{"formula": "Ge5C", "sg": "P2/m", "xc": "GFN1-xTB (tight binding)", "volume [Å³ per atom]": 20.3}
{"formula": "Nb2CN", "sg": "P4/mmm", "xc": "AM05", "volume [Å³ per atom]": 10.8}
{"formula": "CdZn₅S₅Se", "sg": "P3m1", "case": "-1.6% biaxial strain parallel to (101̄0)", "xc": "Stillinger-Weber (force field)", "volume [Å³ per atom]": 20.8}
{"formula": "Al₄TiC₄", "sg": "P3̄m1", "xc": "DFT-PBE", "volume [Å³ per atom]": 11.3}
{"formula": "ordered W₀.₅Mo₀.₅S₂", "sg": "P6̄m2", "xc": "PBE+D3(BJ)", "volume [Å³ per atom]": 17.3}
{"formula": "Au₂Ag", "sg": "P6₃/mmc", "xc": "DFT-r2SCAN", "volume [Å³ per atom]": 17.8}
{"formula": "La₂FeAlO₆", "sg": "R3̄", "case": "+2.4% axial strain in the [11̄00] direction", "xc": "PET-OMat-S (machine-learned potential)", "volume [Å³ per atom]": 11.9}
{"formula": "Sr₂ZrNbO₆", "sg": "P4/mmm", "xc": "DFT-PBEsol", "volume [Å³ per atom]": 13.5}
{"formula": "gray elemental selenium", "case": "+3% biaxial strain parallel to (0001)", "xc": "MACE-MPA-0+D3(BJ) (machine-learned potential)", "volume [Å³ per atom]": 29.8, "observed": "unstrained Se (P3121): volume = 27.26 Å³/atom (diffraction)"}
{"formula": "LuGaAl₂O₆", "sg": "R3", "xc": "revPBE", "volume [Å³ per atom]": 10.5}
{"formula": "Mn₂PI", "sg": "Cm", "xc": "DFT-PBE", "volume [Å³ per atom]": 20.5}
{"formula": "GaAl2Sb3", "sg": "Cc", "xc": "MACE-MPA-0 (machine-learned potential)", "volume [Å³ per atom]": 29.9}
{"formula": "ordered InAs₀.₂₅P₀.₇₅", "sg": "P1", "case": "Cm site ordering, fraction of unlike pairs = 42%", "xc": "DFT-PBE", "volume [Å³ per atom]": 27.1}
{"formula": "zinc metasilicate", "sg": "Cm", "xc": "rigid-ion Morse (force field)", "volume [Å³ per atom]": 10.0, "observed": "ZnSiO3 (C2/c): volume = 11.05 Å³/atom (diffraction)"}
{"formula": "In₂NAs", "sg": "Pmn2₁", "case": "+3.6% biaxial strain parallel to (001)", "xc": "PBE+D3(BJ)", "volume [Å³ per atom]": 22.6}
{"formula": "CuAg₇O₄", "sg": "R3̄m", "xc": "DFT-PBEsol", "volume [Å³ per atom]": 16.6}